DFT results

Ga₄CuPd₃La₂ (P4̄m2, tetragonal), -2.4% uniaxial strain parallel to [100]; PET-OMAD-S (machine-learned potential); atomic volume 18.8 Å³ per atom
Sr2Hg2InGa5 (C2); GAM; atomic volume 25.8 Å³ per atom
Zn₅Hg₂S₇ (I4̄m2, tetragonal); SevenNet-0 (machine-learned potential); atomic volume 22.0 Å³ per atom
ordered In₀.₅Al₃.₅NP₃ (Pmm2, orthorhombic); GFN1-xTB (tight binding); atomic volume 20.0 Å³ per atom
C₁₀H₆N₄O₄ (Fmmm, orthorhombic); rVV10; atomic volume 9.6 Å³ per atom; vs expt.: volume = 9.86 Å³/atom (293 K, diffraction)
Sr4NbSb3O14 (Cm); SevenNet-l3i5 (machine-learned potential); atomic volume 14.6 Å³ per atom
Ni₃MgLi₂H₉ (P3̄m1, trigonal), biaxial ε∥ = -3%, (0001) plane; PBEsol; atomic volume 6.6 Å³ per atom
hexagonal NiMnSi; r2SCAN (remark: doubtful); atomic volume 12.0 Å³ per atom
AuCoCaSi₂ (I4̄m2, tetragonal); PBEsol; atomic volume 16.4 Å³ per atom
Sc₆SnTe₁₀ (R3̄m, rhombohedral), biaxial ε∥ = +1.5%, (0001) plane; r2SCAN+D3(BJ); atomic volume 30.8 Å³ per atom
Mg₂SnS₃ (P3m1, trigonal); LDA; atomic volume 24.6 Å³ per atom
MgCdZn2O4 (P3m1); MACE-MPA-0 (machine-learned potential); atomic volume 13.4 Å³ per atom
Mn3Zn11 (Immm); r2SCAN (remark: doubtful); atomic volume 14.6 Å³ per atom
ordered Al₂In₀.₅Ga₀.₅N (P6̄m2, hexagonal); r2SCAN; atomic volume 13.5 Å³ per atom
Pb₇S₅Se₂ (C2/m, monoclinic), biaxial ε∥ = +3%, (001) plane; PBEsol; atomic volume 27.3 Å³ per atom
L10 VIr (P4/mmm); r2SCAN; atomic volume 13.6 Å³ per atom; vs expt.: volume = 14.00 Å³/atom (diffraction)
Re3Ir (Pm-3m), +1% biaxial strain in the (001) plane; PBEsol; atomic volume 14.5 Å³ per atom
Al₇P₆Sb (Cm, monoclinic), at 1 GPa; MACE-MPA-0 (machine-learned potential); atomic volume 21.5 Å³ per atom
GaBN₂ (P3m1, trigonal), biaxial ε∥ = +1%, (0001) plane; SCAN; atomic volume 9.0 Å³ per atom
cubic PdSe₂; vdW-DF-cx; atomic volume 19.7 Å³ per atom; vs expt.: PdSe2 (Pbca): volume = 21.20 Å³/atom (diffraction)
ZrTeClI (R3m, rhombohedral); LDA; atomic volume 28.0 Å³ per atom
MgSiCl₆ (R3̄, rhombohedral); HSE06; atomic volume 21.4 Å³ per atom
PbZnCu₂S₂Se₂ (P1, triclinic); r2SCAN; atomic volume 22.2 Å³ per atom
GaSe2 (P1), +2.4% uniaxial strain along [100]; r2SCAN; atomic volume 26.4 Å³ per atom
NaS (Cmce, orthorhombic); PBEsol; atomic volume 21.9 Å³ per atom; vs expt.: NaS (R-3m): volume = 26.23 Å³/atom (diffraction)
C₇H₃F₂N (P2₁/m, monoclinic), at 3 GPa; HSE06+D3; atomic volume 9.9 Å³ per atom; vs expt.: C7H3F2N (P21/m) at ambient pressure: volume = 11.80 Å³/atom (172 K, diffraction)
ZnLaCa (I4mm, tetragonal), -0.8% uniaxial strain parallel to [100]; PBEsol; atomic volume 28.9 Å³ per atom
La3Pd4Cu4 (Immm), +0.5% uniaxial strain along [100]; r2SCAN; atomic volume 19.5 Å³ per atom
Rh₂FeTi₃ (P4/mmm, tetragonal); MS-B86bl; atomic volume 14.1 Å³ per atom
CoPd3GeSi3 (Pm); r2SCAN; atomic volume 14.3 Å³ per atom
MoCr₄Ta₅ (P4/mmm, tetragonal); r2SCAN; atomic volume 15.1 Å³ per atom
Co₁₂Mo₂WAl (P6̄m2, hexagonal); PET-OMat-S (machine-learned potential); atomic volume 11.4 Å³ per atom